DFT results

When dittmarite-type KH2MnPO5 is calculated with DFT (r2SCAN) (remark: not the ground state; doubtful: two programs disagree under PBEsol), the CBM effective mass is 0.47 m₀.
When Ti3Ag3Au in Cmcm is calculated with DFT (r2SCAN) (remark: doubtful), the formation enthalpy is -0.13 eV/atom.
When neutral Ge_Ni in LaNiRuGe2 in I-4m2 (25-atom simulation cell, with respect to the elemental phases) is calculated with vdW-DF2 (remark: doubtful: it includes the strain energy of another functional's geometry), the formation enthalpy is 2.36 eV.
We ran r2SCAN+SOC on Pb substituting for Sn in MgAg2SnSe4 in I-4 (1 in 4) (remark: doubtful: it includes the strain energy of another functional's geometry) and found that its substitutional energy is 0.85 eV.
When La6BiSbO6 in Cm is calculated with DFT (r2SCAN), the CBM effective mass is 0.86 m₀.
When the (110) surface of Y5RuCu4 in P4/mmm (9.6 Å film) is calculated with hybrid DFT (HSE06) (remark: doubtful: it includes the strain energy of another functional's geometry), the surface formation energy is 1.21 J/m2.
When Ru_Ir (site 1 of 2) in Sc4Ir3Ni in I4/mmm (1/12 substitution) is calculated with HSE12, the DOS within ~0.4 eV of EF is 0.273 states/eV per atom.
When LiTlSe2(110) in I-42d (6.3 Å thick film) is calculated with hybrid DFT (HSE06), the electron affinity is 4.14 eV.
We ran r2SCAN+rVV10 on IrAsTe(001) in P2_13 (12.3 Å thick film) and found that its ionization potential (IP) is 5.08 eV.
We ran DFT (r2SCAN) on Ba_Cs in Cs2AgF5 in P4/mmm (x_Ba = 12.5%) (remark: doubtful: the cells may be in different spin or electronic states, so their differences needn't come from the stated change) and found that its cell spin magnetic moment is 5 Bohr magnetons and its largest single-site spin moment (m_max) is 0.638 Bohr magnetons.
We ran DFT-LDA on Sb_Ni in nickel cobalt sulfide in I4_1/amd (1/4 substitution) and found that its DOS within ~0.4 eV of EF is 0.526 states/eV per atom.
We ran DFT (r2SCAN) on Hf7NbIn4 in Cm and found that its calculated band gap Eg is 0.00 eV.
When open-framework silicon (Si24) is calculated with DFT (PBEsol), the calculated largest gap near EF is 0.394 eV and the calculated energy gap between occupied and unoccupied states is 0.394 eV. When it is measured, the band gap is 1.29 eV (powder, optical absorption edge).
When Ca_Mg (site 2 of 2) in Mg6CdZnO8 in Cmmm (1/12 substitution) is calculated with r2SCAN+D4, the calculated largest gap near EF is 2.609 eV and the calculated energy gap between occupied and unoccupied states is 2.609 eV.
We ran DFT (r2SCAN) on ordered MnAs0.5Sb0.5 in P-6m2 and found that its magnetic moment is 1.88 μB per atom.
We ran DFT (PBEsol) on V2Au3(110) in P4/nmm (4.6 Å thick film) (remark: not the ground state; doubtful: the cells may be in different spin or electronic states, so their differences needn't come from the stated change) and found that its DOS within ~0.2 eV of EF is 1.109 states/eV per atom and its spin polarization P close to the Fermi level is 21.22 %.
When Mg2NbIr(110) in F-43m (9.0 Å thick film) is calculated with DFT (PBEsol), the E_vac − EF is 4.00 eV.
We ran DFT (r2SCAN) on Fe substituting for Ni (4-fold site) in Ca2Ni3ZnSi4 in C222 (1 in 9) and found that its DOS within ~0.4 eV of EF is 0.437 states/eV per atom, its spin polarization P close to the Fermi level is -5.09 % and its largest single-site spin moment (m_max) is 2.614 Bohr magnetons.
When barium platinate in P6_3mc is calculated with DFT (r2SCAN) (remark: doubtful), the CBM effective mass is 1.56 m₀.
When La3IrPd2Sn3 in P-62m is calculated with PET-OMat-S (machine-learned potential), the formation enthalpy is -0.91 eV/atom.
When a neutral Ge-on-Si antisite (3-fold site) in Si8C7Ge in F-43m (64-atom cell) is calculated with DFT-LDA, the calculated energy gap between occupied and unoccupied states is 0.000 eV.
When the (100) surface of CoPtNi2 in I4/mmm (9.0 Å film) is calculated with optB88-vdW, the E_vac − EF is 4.97 eV.
We ran SevenNet-0 (machine-learned potential) on Ca3Pt4Si2 in C2/m and found that its Voigt–Reuss–Hill shear modulus is 19.59 GPa, its Young's modulus (Voigt–Reuss–Hill average) is 54.23 GPa, its Poisson's ratio νH in the Hill approximation is 0.384, its polycrystalline longitudinal sound velocity is 3.483 km/s, its transverse wave speed cT in a polycrystalline solid is 1.511 km/s and its Debye temperature ΘD from the average sound velocity is 185.4 K.
We ran HISS on neutral v_Ta in Ti2TaSn in P4_2/mmc (supercell of 32 atoms) and found that its DOS within ~0.4 eV of EF is 0.897 states/eV per atom.
When Cr2CuAgSbS6 in C2 is calculated with hybrid DFT (HSE06), the formation enthalpy is -0.56 eV/atom.
We ran DFT (r2SCAN) on Ba3Al2Ge4 in C2/m and found that its calculated band gap Eg is 0.00 eV.
We ran PET-MAD-S 1.6 (machine-learned potential) on Ra2TeH2(101) in I4/mmm (4.2 Å thick film) and found that its surface formation energy is 0.41 J/m2.
When iron diboride(10-10) in P6_3/mmc (9.6 Å thick film) is calculated with optPBE-vdW, the magnetic moment is 0.06 μB per atom.
When Ti2NbSb(110) in P4/mmm (4.9 Å thick film) is calculated with hybrid DFT (HSE06), the DOS within ~0.2 eV of EF is 0.700 states/eV per atom.
When Pd2NiF8(100) in C2/m (8.9 Å thick film) is calculated with hybrid DFT (HSE06) (remark: not the ground state; doubtful), the calculated band gap Eg is 0.43 eV.
When neutral v_Rh in TiRh4Al3 in P4/mmm (supercell of 32 atoms) is calculated with DFT (PBEsol), the DOS within ~0.4 eV of EF is 0.424 states/eV per atom.
When Zr2Co2Sn(100) in Cmmm (5.8 Å thick film) is calculated with rev-vdW-DF2, the E_vac − EF is 4.21 eV.